First-principles data

Formula, Space group, System, Functional, Remark, Result, measured
ordered BeTe₀.₇₅Se₀.₂₅, P4̄m2, phosphorus substitutional on selenium, a hydrogen-like model (on r²SCAN's band mass), a hydrogen-like estimate, "acceptor ionization energy ΔE_A from the valence band edge 0.10 eV; min(E_T − E_V, E_C − E_T) for the deepest defect level 0.10 eV", -
Ca₂LaGa₄, Immm, -, r²SCAN, -, mean atomic volume 25.4 Å³/atom, -
wolframite-type MnMoO4, P2/c, -, "a search for hops corrected in HSE06 (with a learned potential, which alone relaxed some or all structures)", -, HSE06 migration barrier of interstitial Cu along the lowest-energy path 0.287 eV, -
Ni3ZnC, Pm-3m, "(111) surface, no spin", r²SCAN, -, work function φ 5.24 eV, -
Li₂C₂O₄ (lithium oxalate), P2₁/c, -, r²SCAN, -, E_f -1.71 eV/atom, "formation enthalpy -1375 kJ/mol (powder, 298.15 K, solution calorimetry)"
Y₄Ru₄O₁₃F, Imm2, -, r²SCAN, -, ρ_calc 6.22 g cm⁻³; cohesive energy of the solid 6.10 eV/atom, -
Rb₂₄Cd₇SnI₄₀, I4̄m2, -, HSEsol, -, calculated bandgap energy 3.07 eV, -
Zr4Pt2C, Fd-3m, -, r²SCAN, -, calculated bandgap energy 0.00 eV, -
Ag₂(ClO₄)(SCN), C2/c, copper in an interstitial position, "the study of a defect (r²SCAN, against HSE06's band edges, with one trapped carrier's self-interaction removed)", -, "formation energy of the defect with the Fermi level at mid-gap, under growth conditions that favour it 1.78 eV; interstitial formation energy at mid-gap (elemental reference) 1.01 eV", -
Sc5Te3, P63/mcm, -, r²SCAN+rVV10, -, mean atomic volume 22.5 Å³/atom, -
PrCo₁₂B₆, R3̄m, -, r²SCAN, -, E_f -0.24 eV/atom, -
Sc₄PtTe, P2₁/m, -, r²SCAN, the magnetic order is undecided, total magnetic moment per atom 0.06 μB per atom, -
Cs₃(SH)S, P2₁/c, (0 0 1) surface, r²SCAN+rVV10, -, surface energy γ 0.28 J/m^2, -
BaCu, P63/mmc, -, r²SCAN+rVV10, -, rigidity modulus 7 GPa; Young's modulus E 20 GPa, -
SmPt2Cu3, P6/mmm, (21-31) surface, r²SCAN, -, surface energy γ 1.62 J/m^2, -
ScTi2N, Cmmm, (100) surface, r²SCAN, -, ΔE_ads of undissociated H₂ at the r²SCAN level -0.11 eV, -